C4H6O2N2 (Pc): calculated and measured properties

Volume
- expt.: 9.60 Å³/atom (100 K, diffraction)
- calculated, r2SCAN+rVV10: 9.07 Å³/atom